Simulation summary

PET-MAD-S 1.6 (machine-learned potential) run on orthorhombic NbWO4 in Cmmm, biaxial ε_∥ = -1.6%, (100) plane finished: cell volume per atom = 11.1 Å³/atom
r2SCAN meta-GGA run on orthorhombic GeScBiTe4 in Cccm finished: cell volume per atom = 31.6 Å³/atom
PET-OMAD-S (machine-learned potential) run on rhodium (Rh), P = 3 GPa finished: cell volume per atom = 13.3 Å³/atom; vs experimental value: Rh (Fm-3m) at ambient pressure: volume 13.75 Å³/atom (diffraction)
MACE-MPA-0 (machine-learned potential) run on tetragonal Ba2LiScO4 in P4/mmm, biaxial ε_∥ = +1%, (001) plane finished: cell volume per atom = 17.9 Å³/atom
DFT (PBEsol) run on In5AlN6 in Cm, at 10 GPa finished: cell volume per atom = 13.7 Å³/atom
PET-OMat-S (machine-learned potential) run on rhombohedral GaBAsSb in R3m finished: cell volume per atom = 21.0 Å³/atom
DFT (PBEsol) run on Ba2CoZnS4 in P4/mmm finished: cell volume per atom = 26.3 Å³/atom
MACE-MPA-0 (machine-learned potential) run on orthorhombic ScCoPd in Imma finished: cell volume per atom = 15.7 Å³/atom
DFT (PBEsol) run on MnNi2Si in Fm-3m finished: cell volume per atom = 11.1 Å³/atom
rVV10 run on rhombohedral Sb2Se2Te in R-3m finished: cell volume per atom = 30.1 Å³/atom; vs experimental value: Sb2Se2Te (R3m): volume 28.79 Å³/atom (diffraction)
DFT (PBE) run on monoclinic ordered Sn0.25Si0.25Ge0.5 in Pm, biaxial ε_∥ = -0.75%, (100) plane finished: cell volume per atom = 25.5 Å³/atom
GFN1-xTB (tight binding) run on GeSi2N4 in P21/m, -2% biaxial strain in the (001) plane finished: cell volume per atom = 11.6 Å³/atom
PET-MAD-S 1.6 (machine-learned potential) run on rhombohedral ordered Ta0.8Nb0.2C in R-3m, biaxial ε_∥ = -1.5%, (0001) plane finished: cell volume per atom = 11.0 Å³/atom
DFT (PBE) run on hexagonal Hf3Ti6Fe4As in P63/mmc finished: cell volume per atom = 16.2 Å³/atom
DFT (PBEsol) run on trigonal ordered ZnS0.5Se0.5 in P3m1, biaxial ε_∥ = +3%, (0001) plane finished: cell volume per atom = 21.7 Å³/atom
DFT (PBE) run on rhombohedral Mg2CaHgS4 in R3m finished: cell volume per atom = 20.2 Å³/atom